Benchmark for UB4 (P4/mbm)

Volume: calculated: LAK 10.29 Å³/atom; optB86b-vdW 9.71 Å³/atom; rVV10 9.94 Å³/atom; LDA 9.35 Å³/atom; PET-OMATPES (a learned potential that was trained on r²SCAN), at its own relaxed structure and not DFT's 9.99 Å³/atom; SCAN 9.69 Å³/atom; B3LYP 10.4 Å³/atom; HSE06 10.09 Å³/atom; r²SCAN+D4 9.99 Å³/atom; PBE0 10.09 Å³/atom; r²SCAN 10.1 Å³/atom; r²SCAN0 10.28 Å³/atom; PBE 9.74 Å³/atom; PBEsol 9.51 Å³/atom | measured: 9.96 Å³/atom (diffraction); 9.97 Å³/atom (diffraction)
Debye temperature: calculated: r²SCAN 682 K | measured: 686.4 K (polycrystal, from elastic constants, resonant ultrasound)
Cohesive energy: calculated: r²SCAN+rVV10 6.8 eV/atom; r²SCAN 6.61 eV/atom; PBE 6.76 eV/atom | measured: 6.36 eV per atom (tetragonal, atomization energy from thermochemical data at 298 K)